r2SCAN with the gap of HSE06, with independent particles gives the strontium titanium nitride SrTiN2 (P4/nmm, #129) a film's extinction coefficient k at 248 nm of 1.19 and a film's refractive index n at 248 nm of 2.62.
r2SCAN+rVV10 predicts that the (131) surface plane of lithium bismuth telluride LiBiTe2 (Fdd2, #43) has a surface energy of 0.41 J/m².
DFT-HSE06 gives intermetallic Ba3CaMg5Bi6 (Cm, #8) a calculated band gap of 0.40 eV.
HSE06+D3 gives GeSbSe (Pnna) a formation energy of -0.12 eV per atom.
r2SCAN+rVV10 predicts that Rb2HfTe2F (P-3m1, #164) has a shear modulus of 20 GPa and a Young's modulus of 51 GPa.
DFT-PBEsol predicts that intermetallic Ti6PtPb (Pm-3, #200) has a logarithmic mean energy of the phonons that couple of 19.5 meV, a London penetration depth without defects of 92 nm, a coherence length without defects of 24 nm, a spread of the superconducting gap over the Fermi surface of 35 % and a product of λ and the phonons' mean square energy of 347 meV².
DFT-r2SCAN gives the (010) surface plane of La2TiNbO3N3 (Pm, #6) a surface energy of 1.31 J/m².
r2SCAN+D4 predicts that the (21-37) surface plane of intermetallic WMo6 (R-3m, #166) has a surface energy of 3.46 J/m².
r2SCAN, Reuss's bound at 300 K predicts that bixbyite yttrium sesquioxide has a Reuss bulk modulus at 300 K by r2SCAN of 144.2 GPa. In the lab, it shows a bulk modulus of 147 GPa (C-type cubic bixbyite, powder, high-pressure XRD).
DFT-HSE06 predicts that Dy6H8S5 (R-3m) (remark: 4f levels left out) has a calculated band gap of 1.91 eV.
DFT-r2SCAN predicts that the (110) surface of V2Mn5Co2Al3 (I4mm) has a surface energy of 2.18 J/m².
DFT-r2SCAN gives Mg4Zr13O30 (P-1) (temperature: 300) a lattice thermal conductivity along c at 300 K by the Boltzmann equation in r2SCAN of 1.34 W/(m K).
r2SCAN+rVV10 predicts that K3Se3Cl (Amm2) has a density of 2.95 g/cm³ and a cohesive energy of 3.04 eV/atom.
isotropic Eliashberg theory in r2SCAN gives tetragonal PdBi2 a superconducting temperature by isotropic Eliashberg theory of 4.5 K. As measured, it has a superconducting temperature of 5.4 K (by resistivity and magnetisation, on a single crystal).
DFT-r2SCAN predicts that the (10-1) surface plane of Cs4Te3O9 (C2, #5) has a surface energy of 0.13 J/m².
DFT-r2SCAN predicts that the tantalum osmium iridium silicide Ta2OsIrSi2 (Pmc21, #26) has a volume of 14.7 Å³ per atom.
Boltzmann equation in r2SCAN gives Cu2FeInSe4 (P-4m2) (temperature: 300) a mean width of the phonons, as a share of their frequency, in r2SCAN at 300 K of 2.6 % and a share of the lattice thermal conductivity that is tunnelling between modes at 300 K by the Boltzmann equation in r2SCAN of 1.45 %.
DFT-r2SCAN predicts that the (311) surface plane of beryllium cadmium arsenide BeCdAs4 (F222, #22) (remark: may be polar) has a surface energy of 0.53 J/m².
HSE06 with spin-orbit coupling where it matters, at 300 K predicts that Sr4Sb2Se (Pbam, #55) has a density-of-states mass of the holes in HSE06 of 1.19 mₑ and a density-of-states mass of the electrons in HSE06 of 0.25 mₑ.
Boltzmann equation in the hybrid HSE06 predicts that Rb2Mn3S4 (Ibam) (temperature: 300) (remark: without scattering by spins) has a mean lattice thermal conductivity at 300 K by the Boltzmann equation in HSE06 of 1.13 W/(m K), a lattice thermal conductivity in its worst direction at 300 K by the Boltzmann equation in HSE06 of 0.67 W/(m K) and a ratio of the best direction's lattice thermal conductivity to the worst's at 300 K by the Boltzmann equation in HSE06 of 2.33.
r2SCAN+rVV10 predicts that the lanthanum platinum selenide La4PtSe3 (Cmmm, #65) has a volume of 28.3 Å³ per atom.
DFT-r2SCAN predicts that the manganese aluminum boride Mn2AlB4 (Immm, #71) has a density of 5.09 g/cm³, an energy above competing phases of 53 meV/atom, a cohesive energy of 5.22 eV/atom and a states at Fermi level of 0.21 per eV per atom.
r2SCAN+rVV10 gives CuSbTe2 (copper antimony ditelluride) (Cmc21, #36) a formation energy of -0.05 eV per atom.
r2SCAN+rVV10 gives the sodium aluminum tin germanide NaAlSn4Ge (P1, #1) a net magnetic moment of 0.00 μB per atom.
DFT-HSE06 gives CsRb4SnP3 (P21/c) a calculated band gap of 1.53 eV.
r2SCAN+rVV10 predicts that NaBi3Se5 (C2/m) has a volume of 28.1 Å³ per atom.
DFT-HSE06 predicts that In2Ga2TeSe3Cl4 (P1, #1) has a volume of 31.8 Å³ per atom.
DFT-HSE06 gives Sr2OCl2 (Ibam) a calculated least direct gap of 5.01 eV.
r2SCAN+rVV10 predicts that Mg2(NO3)(OH)3 (P21, #4) has a shear modulus of 21 GPa and a Young's modulus of 53 GPa.
DFT-r2SCAN predicts that the niobium aluminum tin antimonide Nb12AlSnSb2 (Fm-3, #202) has a formation energy of -0.29 eV per atom.
r2SCAN+U predicts that the magnesium nickel manganese fluoride MgNiMnF6 (Pmn21, #31) has a shear modulus of 41 GPa and a Young's modulus of 108 GPa.
DFT-r2SCAN predicts that intermetallic HfTaAl6 (P4/mmm, #123) has a density of 6.64 g/cm³, an energy above competing phases of 8 meV/atom, a cohesive energy of 4.88 eV/atom and a states at Fermi level of 0.20 per eV per atom.